Computed values

ScInN2 [R-3m], -1.2% uniaxial strain along [1-100]
functional: DFT-PBE
remark: without LO-TO splitting
highest Γ-point phonon frequency: 569 cm-1

NbZrO4 [Pc]
functional: DFT-PBEsol
calculated band gap E_g: 0.00 eV

B2 RuTi [Pm3̄m], +3% uniaxial strain along [001]
functional: DFT-PBE
lowest zone-center optical phonon frequency (negative if imaginary): 208.0 cm-1

InSbCl₃I₃ [P3]
functional: PBE+D3(BJ)
calculated band gap E_g: 1.96 eV

Si3Ge5 [P-43m], -0.5% biaxial strain in the (001) plane
functional: GFN1-xTB (tight binding)
atomic volume: 23.3 A^3/atom

Sn₄Pt [Ccce]
functional: DFT (LDA)
ρ: 9.684 g/cm³
mean nearest-neighbour (NN) spacing: 2.772 Å
unit-cell parameter a: 6.382 Å
b: 11.35 Å
c-axis length: 6.343 Å
⟨d⟩ from the Pt site to its 8 NNs: 2.774 Å
experimental value: a = 6.404, b = 11.309, c = 6.365 Å (single crystal, 100 K, single-crystal X-ray diffraction, on the paper's own axes)

beta-InSe
functional: PBE+D3
remark: doubtful: the gap is so narrow that the bands may be inverted
conduction-band effective mass: 0.06 m_e
experimental value: InSe (phase not stated): electron mass 0.143 m_e

GaB₃N₂As₂ [Pmm2], at 4 GPa
functional: rev-vdW-DF2
atomic volume: 12.8 A^3/atom

Sn₂Cd₃Pt₃ [Pm], +2% uniaxial strain along [001]
functional: PET-OMAD-S (machine-learned potential)
strain energy per atom: 0.461 meV atom⁻¹
uniaxial normal stress (compression negative): 0.380 GPa

Al₂GaInO₆ [Cm], +1.5% shear strain between [001] and [010]
functional: DFT-PBEsol
mean nearest-neighbour (NN) spacing: 1.860 Å
shortest Al–neighbor distance in the first coordination shell: 1.783 Å
longest center-to-vertex distance in the Al coordination polyhedron: 2.112 Å

SiGe₃ [P3m1], +3% biaxial strain in the (0001) plane, other dimensions held
functional: DFT-PBEsol
mean nearest-neighbour (NN) spacing: 2.458 Å
shortest Ge–neighbor distance in the first coordination shell: 2.433 Å
longest center-to-vertex distance in the Ge coordination polyhedron: 2.494 Å

layered NiLiO₂ [R3̄m]
functional: DFT-PBE
unit-cell parameter a: 2.895 Å
c-axis length: 14.20 Å
ρ: 4.721 g/cm³
mean nearest-neighbour (NN) spacing: 2.012 Å
experimental value: a = 2.875, c = 14.176 Å (layered H1, rhombohedral, powder, hexagonal setting, synchrotron XRD), density 4.81 g/cm³ (rhombohedral CsCl2I type)

3C-GaP
functional: DFT-PBEsol
atomic volume: 20.6 A^3/atom
experimental value: volume 20.24 Å³/atom (diffraction)

BiMn2VO7 [Cm]
functional: DFT-PBE
magnetic moment: 0.73 μB/atom

SiGe₃C₄ [P4̄3m], -1% uniaxial strain along [001]
functional: GFN1-xTB (tight binding)
atomic volume: 12.0 A^3/atom

Ti₂ZrN₃ [Immm]
functional: WC
enthalpy of formation: -2.15 eV per atom

WSSe [R3m], at 2 GPa
functional: PBE+D3(BJ)
unit-cell parameter a: 3.203 Å
c-axis length: 18.20 Å
ρ: 9.085 g/cm³
mean nearest-neighbour (NN) spacing: 2.446 Å
shortest W–neighbor distance in the first coordination shell: 2.406 Å
longest center-to-vertex distance in the W coordination polyhedron: 2.525 Å

4H-SiC [P6₃mc]
functional: RPBE
atomic volume: 10.6 A^3/atom
experimental value: SiC (24-layer polytype, R3m): volume 10.37 Å³/atom (diffraction)

gamma-CuTi [P4/nmm]
functional: DFT (LDA)
atomic volume: 13.4 A^3/atom
experimental value: volume 14.22 Å³/atom (diffraction)

In5AlP4As2 [P3m1], -3% biaxial strain in the (0001) plane
functional: DFT-r2SCAN
strain energy per atom: 22.29 meV atom⁻¹
average in-plane stress (tensile positive): -4.819 GPa

Sn₃S₄Se₂, two-dimensional structure, +0.75% uniaxial strain in its plane, at right angles to a shortest lattice vector
functional: DFT-PBEsol
unit-cell parameter a: 3.692 Å
b: 19.30 Å
mean nearest-neighbour (NN) spacing: 2.598 Å
vertical distance between the top and bottom atoms: 3.259 Å
shortest Sn–neighbor distance in the first coordination shell: 2.567 Å
longest center-to-vertex distance in the Sn coordination polyhedron: 2.702 Å

H2CoO2 [P-3m1]
functional: rev-vdW-DF2
DOS within ~0.2 eV of E_F: 0.918 states/eV per atom
spin polarization ratio near the Fermi energy: -99.84 %
largest atomic spin magnetic moment: 2.612 μB

Y₂AuAgO₄ [P6̄m2]
functional: RPBE
calculated band gap E_g: 2.53 eV

Laves phase Bi₂Rb
functional: PBEsol+D3(BJ)
remark: doubtful: the k-mesh, or the interpolation on it, may be too coarse
DOS within ~0.2 eV of E_F: 0.652 states/eV per atom